{"formula": "triclinic Bi4 Mg1 O8", "sg": "P-1", "case": "F_{O} center (next to 3 Bi), substituted fraction x = 1/16", "xc": "r2SCAN", "remark": "doubtful", "calculated widest gap near the Fermi level [eV]": 0.879}
{"formula": "monoclinic B2 F8 V1", "sg": "C2/m", "case": "neutral B_{i} center, calculated in a cell of 33 atoms", "xc": "r2SCAN+rVV10", "calculated widest gap near the Fermi level [eV]": 1.643, "calculated gap between filled and empty levels [eV]": 1.643}
{"formula": "Sc5Ga3N8", "sg": "P2/m", "case": "In substituting for Ga (site 2 of 2), 1 in 6", "xc": "HSE06", "calculated widest gap near the Fermi level [eV]": 2.296, "calculated gap between filled and empty levels [eV]": 2.296}
{"formula": "orthorhombic Mg2 O4 Si1", "sg": "Fddd", "case": "Ga_{Si} center, substituted fraction x = 1/4", "xc": "HSEsol", "calculated widest gap near the Fermi level [eV]": 4.951, "calculated gap between filled and empty levels [eV]": 0.049, "net spin moment of the cell [μB]": 1, "largest spin moment on one atom [μB]": 0.164, "expt.": "undoped Mg2 O4 Si1 (forsterite, Pnma): band gap = 8.7 eV (300 K, normal-incidence specular reflectance)"}
{"formula": "Mg3V2O8", "sg": "R-3m", "case": "Nb substituting for V, 1 in 4", "xc": "optB86b-vdW+U", "calculated widest gap near the Fermi level [eV]": 3.646, "calculated gap between filled and empty levels [eV]": 3.646, "expt.": "undoped Mg3V2O8 (Cmce): optical gap = 3.85 eV (fundamental absorption boundary, optical absorption)"}
{"formula": "Pt2 S1 Se3", "case": "Sb_{Se} center (site 5 of 6) in a sheet, x_Sb = 16.7%", "xc": "MVS", "calculated widest gap near the Fermi level [eV]": 1.228, "calculated gap between filled and empty levels [eV]": 0.000}
{"formula": "Cs2HfBrI5", "sg": "I4mm", "xc": "HSE06", "calculated widest gap near the Fermi level [eV]": 3.118, "calculated gap between filled and empty levels [eV]": 3.118}
{"formula": "CaP4", "sg": "P21/c", "case": "neutral P vacancy (4-fold site), 30-atom cell", "xc": "sX-LDA", "calculated widest gap near the Fermi level [eV]": 0.445, "calculated gap between filled and empty levels [eV]": 0.445, "net spin moment of the cell [μB]": 1, "largest spin moment on one atom [μB]": 0.283}
{"formula": "HfGeO4", "sg": "C2/c", "case": "N substituting for O, 1 in 16", "xc": "r2SCAN", "calculated widest gap near the Fermi level [eV]": 2.567, "calculated gap between filled and empty levels [eV]": 1.726}
{"formula": "tetragonal As2 Ba1 Li2", "sg": "I4/mmm", "case": "neutral Vac_{Li} center, calculated in a cell of 45 atoms", "xc": "r2SCAN+SOC", "calculated widest gap near the Fermi level [eV]": 0.393, "calculated gap between filled and empty levels [eV]": 0.000}
{"formula": "cubic Al1 Ir1 Mg1 Zr1", "sg": "F-43m", "case": "Ga_{Al} center, x_Ga = 12.5%", "xc": "HSE06", "calculated widest gap near the Fermi level [eV]": 1.429, "calculated gap between filled and empty levels [eV]": 1.429}
{"formula": "cristobalite-type GeO2", "sg": "P41212", "case": "Cd_{Ge} center, x_Cd = 12.5%", "xc": "HSE06", "calculated widest gap near the Fermi level [eV]": 3.062, "calculated gap between filled and empty levels [eV]": 1.070, "net spin moment of the cell [μB]": 2, "largest spin moment on one atom [μB]": 0.481, "expt.": "undoped GeO2 (rutile, P42/mnm): band gap = 4.68 eV (10 K, optical absorption)"}